Computed values

Experimentally, ScAuGe (P63mc) has a volume of 18.34 Å³/atom (diffraction). We ran PBEsol, at 300 K with vibrations on ScAuGe in P63mc, no. 186 and found that its V(300 K) from PBEsol including phonons is 18.42 Å³/atom. Experiment gives MgCo (Fd-3m) a volume of 15.57 Å³/atom (diffraction). When MgCo in Fd-3m, no. 227 is calculated with PBEsol, at 300 K with vibrations, the V(300 K) from PBEsol including phonons is 14.88 Å³/atom.